Simulation summary

Task: estimate the LAK result for Al2Ga3N4P (R3m, #160).
Answer: computed energy band gap 0.00 eV

Task: estimate the r²SCAN result for Nb4MoSi3C8 (P3m1) (+0.8% biaxial strain in the (0001) plane).
Answer: computed energy band gap 0.00 eV

Task: estimate the PBEsol result for Hg3S4Sn (P-43m, #215).
Answer: computed energy band gap 0.25 eV

Task: estimate the HSE06 result for Mo2Se3Te (R3m, #160).
Answer: computed energy band gap 0.96 eV
Measurements on Mo2Se3Te (alloy, P63/mmc) find an optical gap of 1.42 eV (1 layer, photoluminescence peak).